Crystal & Space group & Method & Bulk modulus [GPa] & experiment \\
\hline
AlB2-type titanium diboride & - & GGA-PBE & 253 & bulk modulus 260 GPa (powder, high-pressure X-ray diffraction) \\
AlTi4N3 & P63/mmc & DFT-LDA & 225 & bulk modulus 185 GPa (sound velocities) \\
cubic potassium trifluoromanganate & - & revPBE & 52 & bulk modulus 64 GPa (cubic perovskite, 298 K, Murnaghan equation of state fit, X-ray diffraction under pressure) \\
2H-stannic sulfide & P-3m1 & r²SCANh, Reuss's bound, as under hydrostatic pressure & 11 & bulk modulus 27.9 GPa \\
rock-salt stannous telluride & - & vdW-DF-cx & 46 & bulk modulus 45.7 GPa (cubic, single crystal, 80 K, from single-crystal elastic constants) \\
CaFeSi2O6 & C2/c & PBE+U & 95 & bulk modulus 117 GPa (monoclinic clinopyroxene, single crystal, 300 K, single-crystal XRD in diamond anvil cell) \\
fcc nickel & - & revPBE & 185 & bulk modulus 177.3 GPa (293 K, unmagnetised, soft) \\
C & Fd-3m & PET-OMat, Reuss's bound at 300 K, on a structure that the potential relaxed and DFT didn't & 411 & bulk modulus 442 GPa (diamond, isothermal) \\